Cl3PSr3 [Pm-3m, No. 221] | PBEsol | density ρ 3.141 g/cm3 | mean NN distance 2.979 Å | unit-cell parameter a 5.959 Å | ⟨dNN⟩ (Sr site, 6-fold coordination) 2.979 Å
AlAs2Ga6InSb6 [Imm2, No. 44], uniaxial [010] strain of -0.8% | PBE | calculated energy band gap 0.0 eV
Ge6Re6Sc [P6/mmm, No. 191], at the lattice parameters of ScMn6Ge6 | RPBE | average DOS within approximately ±0.4 eV of the Fermi level 0.643 states/eV per atom
w-BN [P6_3mc, No. 186], at p = 2 GPa | GFN1-xTB (tight binding) | atomic volume 6 Å³/atom [measured: BN (F-43m) at ambient pressure: volume = 5.91 Å³/atom (diffraction)]
EuTe [Fm-3m] | SCAN | Fermi velocity averaged over the Fermi surface 1.752 10⁵ m/s | highest spin moment of any atom 6.643 Bohr magnetons [measured: ordered moment = 6.94 μB (NaCl type, for Eu, extrapolated to 0 K)]
CdO3Si [Cm, No. 8] | PBE | atomic volume 13 Å³/atom [measured: CdO3Si (P21/c): volume = 12.62 Å³/atom (293 K, diffraction)]
GaIn5N6 [P3m1, No. 156], uniaxial [11-20] strain of -1% | r2SCAN | mean lateral strain ε_lat 0.300 %
CdGe2O6Zn [R3, No. 146], at the lattice parameters of CdZnHf2O6 | HSE06@PBE | calculated direct gap Eg,dir 2.412 eV
Mo2SSe3, sheet | GFN1-xTB (tight binding) | CBM effective mass 0.58 m0
AuCu2Sb [F-43m, No. 216] | PBEsol | atomic volume 16 Å³/atom
HgMnSSe [P3m1, No. 156] | PBE (remark: not the ground state) | formation energy from the elements -0.3 eV per atom
TiNi2Al [Fm-3m] | PBEsol | formation energy from the elements -0.6 eV per atom
BiCuOSe [P4/nmm, No. 129], at p = 10 GPa | r2SCAN | calculated energy band gap 0.8 eV [measured: BiCuOSe (ZrSiCuAs type, P4/nmm) at ambient pressure: band gap = 0.8 eV (indirect)]
Co3Ge4Ni [R3, No. 146], -1.6% equibiaxial strain in (0001) | PBEsol | atomic volume 12 Å³/atom
AsGa, +1.2% equibiaxial strain in (110) | LDA | E_strained − E_unstrained 3.154 meV atom⁻¹ | direction-averaged in-plane stress σip (positive for tension) 1.872 GPa
La3V3Tl2C2 [P-4m2] | PBEsol | average DOS within approximately ±0.2 eV of the Fermi level 0.825 states/eV per atom | spin polarisation near the Fermi level 29.40 % | highest spin moment of any atom 1.635 Bohr magnetons
Cs2Li3FeO4 [Ibam] | r2SCAN | net magnetic moment μ 0.5 Bohr magnetons per atom
CdZn3O4 [Cm] | PBE | formation energy from the elements -1.3 eV per atom
S3W [Pm-3m, No. 221], -2.4% equibiaxial strain in (111) | optB88-vdW | atomic volume 25 Å³/atom
ordered Sn0.25Ge0.75 [P6_3mc, No. 186], uniaxial [0001] strain of -1.5% | LDA | average DOS within approximately ±0.2 eV of the Fermi level 0.061 states/eV per atom | E_strained − E_unstrained 2.234 meV atom⁻¹ | σ (uniaxial, tension positive) -1.870 GPa
Cd3S2Te [P3m1, No. 156], (0001) plane strained biaxially by -3%, remaining dimensions unchanged | Stillinger-Weber (force field) (remark: without LO-TO splitting) | highest Γ-point phonon frequency 382 cm^-1
Na6GeS [P-6m2], at 2 GPa | PBE | calculated energy band gap 0.0 eV
cubic Br3PbRb [Pm-3m, No. 221] | HSE06@PBE | calculated direct gap Eg,dir 2.123 eV
BiCdClS2 [Pnma, No. 62], -1% equibiaxial strain in (100) | PBE | calculated energy band gap 2.0 eV
Nb4AlC3 [P63/mmc], -2.25% biaxial strain in the (11-20) plane, other dimensions held | r2SCAN | average DOS within approximately ±0.4 eV of the Fermi level 0.282 states/eV per atom | E_strained − E_unstrained 23.61 meV atom⁻¹ | direction-averaged in-plane stress σip (positive for tension) -13.45 GPa
ordered Mg0.5Zn0.5O [R3m, No. 160], at p = 8 GPa | PBEsol | volumetric strain -5.226 %
ordered Zr0.5Ti0.5Se2 [P-4m2, No. 115] | PET-OMat-S (machine-learned potential) | atomic volume 23 Å³/atom [measured: Zr0.5Ti0.5Se2 (P2/m): volume = 23.13 Å³/atom (diffraction)]
PbSeSn2Te2 [P-3m1, No. 164] | PBE | formation energy from the elements -0.4 eV per atom
Cr3Si-type Mo3Os | PBE | atomic volume 15 Å³/atom [measured: volume = 15.34 Å³/atom (diffraction)]
Al2MoN4W [P3m1, No. 156] | revPBE | average DOS within approximately ±0.4 eV of the Fermi level 0.587 states/eV per atom
AlBSb2 [R3m, No. 160], +1% equibiaxial strain in (0001) | r2SCAN | atomic volume 24 Å³/atom
C2SbV, isolated sheet, biaxial strain ε∥ = -1.2% | PBEsol (remark: doubtful) | EA 5.4 eV